At the DFT-PBE level, Sr2TiPbO6 (P4/mmm, #123) shows a GH of 75.46 GPa, an E_VRH of 190.3 GPa, a stiffness matrix element C11 of 253.8 GPa, a stiffness matrix element C12 of 76.06 GPa and a stiffness matrix element C13 of 71.75 GPa.
At the PET-MAD-S 1.6 (machine-learned potential) level, NaAsNI (R3m) shows a ΔHf of 0.05 eV/atom.
According to DFT-PBEsol, RuTiO4 (Cmmm, #65) has a net magnetization of 0.18 μ_B/atom.
At the PBE+D3 level, CsKF2 (P4/mmm, #123) (in the unit cell of CsRbF2) (remark: without LO-TO splitting) shows a highest phonon wavenumber at q = 0 (without LO–TO splitting) of 182 1/cm.
According to DFT-PBEsol, Mg3BiPAs2 (P-6m2, #187) has a mean atomic volume of 29.1 Å³ per atom.
At the DFT-r2SCAN level, Mn2HfO4 (P4122, #91) shows a largest local spin magnetic moment μ_spin of 4.500 μB.
According to MEAM (force field), MnNi (Amm2, #38) has a mean atomic volume of 11.7 Å³ per atom. In the lab, MnNi (P4/mmm) shows a volume of 11.89 Å³/atom (diffraction).
According to GW (G0W0@PBE), TiSi3O8 (Cmmm, #65) has a computed direct band gap of 4.073 eV.
According to DFT-PBEsol, Li2InPb (Fm-3m) has a bulk modulus K of 37 GPa.
According to DFT-PBEsol, Ti3MoN2 (Imm2) (-1.5% uniaxial strain along [010]) has a mean atomic volume of 12.1 Å³ per atom.
At the PBE+D3(BJ) level, MoSeTe (R3m, #160) (applied [1-100]–[0001] shear of +4.5%) (remark: doubtful) shows an electron band mass of 0.53 m_e.
At the DFT-r2SCAN level, CaMg2Sb2 (P-3m1, #164) (remark: without LO-TO splitting) shows a highest phonon wavenumber at q = 0 (without LO–TO splitting) of 252 1/cm.